DFT results

PBE run on ordered Sn0.125Si0.875C (R3m, rhombohedral) finished: lowest optical phonon at the zone centre (negative if imaginary) = 78.61 cm⁻¹, mean electronic relative permittivity = 7.459, long-wavelength refractive index (mean over directions) = 2.731, birefringence (extraordinary less ordinary index) = 0.065
SevenNet-l3i5 (machine-learned potential) run on MnAlPb (P4/nmm) finished: lowest optical phonon at the zone centre (negative if imaginary) = 65.23 cm⁻¹
LDA run on ScSbSeTe2 (R3m, rhombohedral) (remark: without LO-TO splitting) finished: highest zone-center phonon = 245 cm⁻¹
PBE+D3(BJ) run on Au2AgIn2 (P3m1, trigonal), +3% biaxial strain parallel to (0001) (remark: doubtful) finished: density of states within about 0.2 eV of the Fermi level = 0.368 states/eV per atom
PBEsol run on Ti2W (Cmmm) finished: volume = 15.9 Å³ per atom
r2SCAN+rVV10 run on Ba4PbZr5O15 (Cmmm, orthorhombic) (remark: doubtful) finished: hole mass (harmonic mean over directions) = 1.361 m_e
HSE06 run on CaPbS2 (R-3m, rhombohedral) finished: computed smallest direct gap = 2.397 eV
BLYP run on RhCuAl2 (P4mm, tetragonal), +1% biaxial strain parallel to (001) finished: density of states within about 0.2 eV of the Fermi level = 0.459 states/eV per atom, mean Fermi velocity = 5.035 10⁵ m/s, energy relative to the unstrained cell = 1.565 meV/atom, mean in-plane stress, positive in tension = 1.730 GPa
r2SCAN+D3(BJ) run on CuSnO2 (P4mm), at 2 GPa finished: lattice constant a = 3.804 Å, lattice constant c = 3.989 Å, density = 6.163 g/cm³, mean distance to the nearest neighbour = 2.007 Å, mean distance from the Cu site to its 4 nearest neighbours = 1.935 Å
PBE+U run on CuNiO4, sheet, +2% biaxial strain in its plane finished: electron affinity = 7.88 eV
PBEsol+D3(BJ) run on ordered Si1.5Ge1.5N4 (Pm, monoclinic), -1.5% biaxial strain parallel to (001) (remark: doubtful: it includes the strain energy of another functional's geometry) finished: energy relative to the unstrained cell = 7.108 meV/atom
LDA run on 1T-SnSe2 (P-3m1, trigonal) finished: volume = 24.5 Å³ per atom; vs measured: volume = 25.73 Å³/atom (diffraction)
PET-OMat-S (machine-learned potential) run on Ca2AuAgSb4 (P-4m2) finished: lowest optical phonon at the zone centre (negative if imaginary) = 11.38 cm⁻¹
PBEsol run on h-MgO finished: static dielectric constant = 7.4; vs measured: MgO (periclase, Fm-3m): static permittivity = 9.8
HSE06@PBE run on Mg4S2SeTe (P3m1, trigonal), -3% biaxial strain parallel to (0001) finished: computed smallest direct gap = 1.817 eV
PBE run on MoPAs (Cm) finished: density of states within about 0.2 eV of the Fermi level = 0.296 states/eV per atom
PBEsol run on WSSe, sheet, -1.5% equibiaxial in-plane strain (remark: doubtful) finished: ionization energy = 5.77 eV
rigid-ion Morse (force field) run on MgZnO2 (P3m1), +4.5% shear strain between [1-100] and [11-20] finished: energy relative to the unstrained cell = 2.412 meV/atom, shear stress = 1.438 GPa
PBEsol run on La2TiNiO6 (P4/mmm, tetragonal) finished: formation energy = -2.90 eV per atom
PBE run on IrCoNi2Si4 (Pm, monoclinic) finished: density of states within about 0.2 eV of the Fermi level = 0.367 states/eV per atom
LDA run on RuRhAl2 (P2/m, monoclinic), ordered, space group P2/m finished: density of states within about 0.4 eV of the Fermi level = 0.365 states/eV per atom
PW91 run on YSc2N3 (I4/mmm, tetragonal) finished: shear modulus (Hill average) = 134.1 GPa, Young's modulus (Hill average) = 320.1 GPa, elastic constant C11 = 358.3 GPa, elastic constant C12 = 69.29 GPa, elastic constant C13 = 92.54 GPa, elastic constant C33 = 341.2 GPa
PBE run on BaSrTi2O6 (Imm2, orthorhombic) (remark: doubtful: it includes the strain energy of another functional's geometry) finished: formation energy = -3.08 eV per atom
PBEsol run on HfSiC2 (P63mc), at 2.5 GPa finished: change in volume = -1.386 %